Simulation summary

crystal & symmetry & case & method & volume [Å³ per atom] & measured \\
\hline
MgAgAs-type ErPtSb & - & - & SOGGA11 & 24.1 & - \\
smithsonite (zinc(II) carbonate) & R3̄c, no. 167 & (112̄0)-plane biaxial strain: -3% & PET-MAD-S 1.6 (machine-learned potential) & 9.0 & unstrained ZnCO3 (R-3c): volume 9.39 Å³/atom (diffraction) \\
FeCr2S4 & C2/m & -1.6% biaxial strain in the (001) plane & HSE06 hybrid DFT & 13.1 & unstrained FeCr2S4 (Fd-3m): volume 17.83 Å³/atom (diffraction) \\
orthorhombic ordered Cd₀.₅Zn₀.₅Te & Pmm2, no. 25 & (001)-plane biaxial strain: -2% & PET-OMat-S (machine-learned potential) & 32.3 & - \\